SrGaGeH (P3m1, trigonal), (01-11) surface, Ga-terminated, with Sr beneath, from the bulk band edges
functional: r2SCAN
electron affinity: 3.11 eV

Mg5SeS4 (I4/mmm), (001) surface, ending in MgS over MgS, MgS and MgS, from the bulk band edges
functional: HSE06
electron affinity: 2.25 eV

La3FeAlS7 (P6_3, hexagonal), (11-20) surface, La-terminated, with La beneath, from the bulk band edges
functional: r2SCAN
electron affinity: 2.64 eV

Hg(OH)F (P2_12_12_1, orthorhombic), (001) surface, OHF-terminated, with Hg beneath, from the bulk band edges
functional: HSE06
electron affinity: 4.37 eV

Bi3PS3 (P2_1/m, monoclinic), (10-1) surface, S-terminated, with S and Bi beneath, from the bulk band edges
functional: HSE06
electron affinity: 4.87 eV

monoclinic YO(OH), (100) surface, H-terminated, with 2 O beneath, from the bulk band edges
functional: HSE06
electron affinity: 0.23 eV

In2AsP (P-4m2, tetragonal), (001) surface, terminated by half a plane of In, with As beneath, from the bulk band edges
functional: HSE06
electron affinity: 4.02 eV

Cd2GeSiP4 (I-4, tetragonal), (101) surface, terminated by half a plane of P, with Cd beneath, from the bulk band edges
functional: HSE06
electron affinity: 3.09 eV

Ag5(PO4)Se (P4/nmm, tetragonal), (100) surface, terminated by 2 Ag, with O beneath, from the bulk band edges
functional: HSE06
electron affinity: 4.19 eV

AgNb3O8 (Ibam), (011) surface, ending in O over O, from the bulk band edges
functional: r2SCAN
electron affinity: 5.57 eV

Cu2Mg7O9 (P-1, triclinic), (12-2) surface, Cu2Mg7O9-terminated, with Cu2Mg7O9 beneath, from the bulk band edges
functional: r2SCAN
electron affinity: 2.93 eV

GeS (P4/nmm, tetragonal), (101) surface, Ge-terminated, with S beneath, from the bulk band edges
functional: r2SCAN+rVV10
electron affinity: 3.66 eV
measured: GeS (Pnma): electron affinity = 4.11 eV (photoemission ionisation energy minus band gap)

AgCd2AlO4 (I-42m, tetragonal), (110) surface, AgAlO2-terminated, with O beneath, from the bulk band edges
functional: r2SCAN
electron affinity: 5.43 eV

Cu3PSe4 (Pmn21), (100) surface, ending in half a plane of Cu2Se2 over CuPSe2, from the bulk band edges
functional: HSE06
electron affinity: 4.92 eV

Ba2Nb2O7 (Cmc2_1, orthorhombic), (010) surface, O-terminated, with BaO beneath, from the bulk band edges
functional: r2SCAN
electron affinity: 3.58 eV

La5O2NS4 (C2/m, monoclinic), (001) surface, terminated by half a plane of S, with LaS beneath, from the bulk band edges
functional: r2SCAN
electron affinity: 3.48 eV